{"formula": "Sc5S7", "sg": "C2/m", "xc": "HISS", "electronic density of states near the Fermi level (within about 0.4 eV) [states/eV per atom]": 0.140}
{"formula": "Y3Pt2Ni", "sg": "P2_1/m, #11", "case": "scandium-for-yttrium substitution (Sc_Y) (next to 1 Ni and 6 Pt), 1/12 substitution", "xc": "r²SCAN", "substitutional energy [eV]": 0.17}
{"formula": "Co2AgAl3", "sg": "P4/mmm, #123", "xc": "PBEsol", "cell volume per atom [A^3/atom]": 12.8}
{"formula": "WCrFeAl (1 1 0) surface", "sg": "F-43m, #216", "case": "4.1 Å thick layer", "xc": "PBEsol+SOC", "calculated band gap [eV]": 0.00}
{"formula": "Ti2AgCu3", "sg": "P3m1, #156", "xc": "HSE06", "calculated band gap [eV]": 0.00}
{"formula": "rutile TiO2 (1 1 0) surface", "sg": "P4_2/mnm, #136", "case": "6.5 Å thick layer", "xc": "SCAN", "IP [eV]": 7.87, "observed": "ionisation energy 8.2 eV ((110) face)"}
{"formula": "shandite (Ni3Pb2S2)", "case": "zinc-for-nickel substitution (Zn_Ni), 1/12 substitution", "xc": "PBEsol", "remark": "doubtful", "substitutional energy [eV]": 0.64}
{"formula": "layered hexagonal MgMoN2", "case": "lutetium-for-molybdenum substitution (Lu_Mo), 1/8 substitution", "xc": "TASK", "largest local spin magnetic moment μ_spin [Bohr magnetons]": 0.238}
{"formula": "In4GaP3As2 (1 0 0) surface", "sg": "Imm2, #44", "case": "4.1 Å thick layer", "xc": "r²SCAN", "surface energy [J/m2]": 0.53}
{"formula": "CsVSe2 (0 0 1) surface", "sg": "C2/c, #15", "case": "10.6 Å thick layer", "xc": "LDA", "E_vac − E_CBM [eV]": 3.54}
{"formula": "Ti2NbGe2", "sg": "P4/mbm", "case": "(100) surface, 13.6 Å film", "xc": "SevenNet-0 (machine-learned potential)", "surface energy [J/m2]": 2.06}
{"formula": "Ta5V4Mo", "sg": "Cm, #8", "xc": "r²SCAN", "average nearest-neighbor distance around V (CN = 8) [Å]": 2.726, "average nearest-neighbor distance around Ta (CN = 8) [Å]": 2.763}
{"formula": "TiWSi", "sg": "Pnma, #62", "case": "magnesium-for-titanium substitution (Mg_Ti), 1/8 substitution", "xc": "r2SCAN+SOC", "substitutional energy [eV]": 1.90}
{"formula": "Sc4PtAu3", "sg": "Pmmm, #47", "case": "neutral scandium-site vacancy (V_Sc) (next to 4 Au and 4 Pt), 32-atom supercell, elemental reference states", "xc": "r²SCAN", "E_form [eV]": 1.40}
{"formula": "Ca2BN2F", "sg": "Pnma", "case": "(001) surface, 14.9 Å film", "xc": "HSE06", "calculated E_g^dir [eV]": 3.497}
{"formula": "Cu4GaTe5", "sg": "Cm, #8", "case": "neutral tellurium-site vacancy (V_Te) (site 3 of 5), cell size N_atoms = 30", "xc": "r²SCAN", "average outward displacement of the defect's nearest neighbors [Å]": -0.771, "largest host-atom relaxation distance [Å]": 3.372}